Calculated properties

| Formula | Symmetry | Case | experimental value | Theory | Remark | Calculated electronic band gap [eV] |
|---|---|---|---|---|---|---|
| monoclinic Li6SiMoO8 | Pm | +1.5% biaxial strain in the (001) plane | - | PBE0@PBE | - | 5.40 |
| monoclinic Cu6SbAsS8 | Pm | -2.4% biaxial strain in the (100) plane | - | GGA-PBE | - | 0.00 |
| PdO | P42/mmc | on the lattice of NiO | PdO (phase not stated): band gap = 0.8 eV (approximate, p-type) | r²SCAN | - | 0.00 |
| trigonal In3SbAs2 | P3m1 | - | - | SCAN | - | 0.00 |
| monoclinic Ge2Sb2Se5 | Cm | - | - | r²SCAN | doubtful: the gap is so narrow that the bands may be crossed or inverted | 0.13 |
| orthorhombic PdNi3GeSi | Pmma | at 6 GPa | - | WC | - | 0.00 |
| tetragonal GeSi9 | I-4m2 | - | - | HSE | - | 1.11 |
| demicheleite-(Br) (BiSBr) | Pnma | - | band gap = 1.95 eV (experimental value quoted from Springer Materials) | HSE06@PBE | - | 2.63 |
| monoclinic Zn4TeSeS2 | Cm | - | - | MS2 | - | 1.28 |
| t-ZrO2 | - | +3.6% biaxial strain in the (001) plane | unstrained ZrO2 (tetragonal, P42/nmc): band gap = 5.8 eV | vdW-DF | - | 3.30 |
| wurtzite AlN | P63mc | - | band gap = 6.2 eV (adamantine, 300 K) | GGA-PBE | - | 4.18 |
| alpha-quartz SiO2 | P3_121 | - | band gap = 9.0 eV (quartz, approximate) | PBE0@PBE | - | 8.44 |
| Ga8TeSe7 | P3m1 | - | - | HSE06@PBE | - | 1.20 |
| monoclinic GaAl3As4 | Cm | +4.5% shear strain between [001] and [010] | unstrained Ga0.25Al0.75As (alloy, F-43m): band gap = 2.0 eV (300 K, indirect, Schottky barrier photoresponse) | r²SCAN | - | 1.32 |
| As | - | two-dimensional (2D) nanosheet | - | DFT-LDA | - | 0.00 |
| rhombohedral Sc4Te2Se | R-3m | -3% biaxial strain in the (0001) plane, other dimensions held | - | DFT-LDA | - | 0.00 |